First-principles data

Within r2SCAN+rVV10, Zn₂NiB₂F₁₄ (No. 148) is found to have a volume of 11.2 Å³ per atom. Within r2SCAN, the gadolinium bismuth oxide Gd₁₆Bi₂O₂₇ (No. 12) is found to have a volume of 14.6 Å³ per atom. the holmium magnesium hafnium oxide Ho₂MgHfO₆ (No. 14) was studied in r2SCAN, where its volume equals 11.9 Å³ per atom. Be₃Zn₄H₄Te₅ (No. 81) was studied in r2SCAN+rVV10, where its volume equals 20.6 Å³ per atom. SiC (No. 58) was studied in HSE06, where its volume equals 10.4 Å³ per atom. In experiments on SiC (R3m), the volume is 10.35 Å³/atom (diffraction). Within r2SCAN, Li2Mg3SnP4 (P-3m1) is found to have a volume of 20.3 Å³ per atom. CuCrO4 (P-1) was studied in r2SCAN+U+rVV10, where its volume equals 13.1 Å³ per atom. the hafnium silicide Hf₂Si (No. 140) was studied in r2SCAN, where its volume equals 18.5 Å³ per atom. the hafnium ruthenium oxide Hf₁₅RuO₃₂ (No. 1) (spin-restricted) was studied in r2SCAN, where its volume equals 11.4 Å³ per atom. the copper tantalum niobium oxide Cu₁₃Ta₆Nb₆O₃₆ (No. 12) was studied in r2SCAN, where its volume equals 13.8 Å³ per atom. Within PBEsol, RuIr2Al2Si (P4mm) is found to have a volume of 13.1 Å³ per atom. Within r2SCAN, BiHf15O32 (P1) is found to have a volume of 11.7 Å³ per atom. Pr3RhTe4 (I-42d) was studied in r2SCAN+rVV10, where its volume equals 28.6 Å³ per atom. the copper aluminum iodide CuAlI₄ (No. 112) was studied in HSE06, where its volume equals 39.0 Å³ per atom. Within r2SCAN+rVV10, Ti16N17 (I4/m) is found to have a volume of 9.6 Å³ per atom. Within r2SCAN, the cadmium gallium sulfide Cd₂Ga₂S₅ (No. 5) is found to have a volume of 23.5 Å³ per atom. Ni₆Ge₃Sb (No. 26) was studied in r2SCAN, where its volume equals 13.2 Å³ per atom. Within r2SCAN+rVV10, Si(HPO4)2 (P1) is found to have a volume of 10.6 Å³ per atom. Ac₂Te₂O₇ (No. 227) was studied in r2SCAN, where its volume equals 16.1 Å³ per atom. the sodium barium silver telluride Na₃Ba₂AgTe₄ (No. 164) was studied in r2SCAN+rVV10, where its volume equals 34.6 Å³ per atom. Within r2SCAN, the tantalum gold carbide Ta₆Au₂C₃ (No. 164) is found to have a volume of 14.5 Å³ per atom. Ti3Cd2B4 (Immm) was studied in r2SCAN, where its volume equals 12.1 Å³ per atom. Within r2SCAN+rVV10, AgCuAuTaTe4 (P-42m) is found to have a volume of 29.1 Å³ per atom. Bi₂Ti₂LaKO₂ (No. 129) was studied in r2SCAN+rVV10, where its volume equals 21.9 Å³ per atom. the potassium copper phosphide K₃Cu₃P₂ (No. 166) was studied in r2SCAN+rVV10, where its volume equals 22.6 Å³ per atom. Experimentally, it has a volume of 23.53 Å³/atom (diffraction). the lanthanum copper oxide La₁₅CuO₂₄ (No. 5) was studied in HSEsol, where its volume equals 17.7 Å³ per atom. the hafnium indium antimonide HfIn₁₄Sb₁₅ (No. 82) was studied in r2SCAN+rVV10, where its volume equals 34.8 Å³ per atom. LiInS2 (Pna21) was studied in PBE0, where its volume equals 22.8 Å³ per atom. Experimentally, it has a volume of 22.43 Å³/atom (diffraction). Within r2SCAN+rVV10, the ruthenium oxide RuO₂ (No. 62) is found to have a volume of 11.4 Å³ per atom. Experiment gives RuO2 (P42/mnm) a volume of 10.46 Å³/atom (diffraction). GaMg₂Lu₃Ge₂O₁₂ (No. 142) was studied in r2SCAN, where its volume equals 11.3 Å³ per atom. ordered Hf₀.₅Zr₀.₅CoAl₄Sb₂ (No. 139) was studied in r2SCAN, where its volume equals 20.2 Å³ per atom. the barium bismuth indium sulfide BaBiInS₄ (No. 62) was studied in r2SCAN+rVV10, where its volume equals 25.2 Å³ per atom.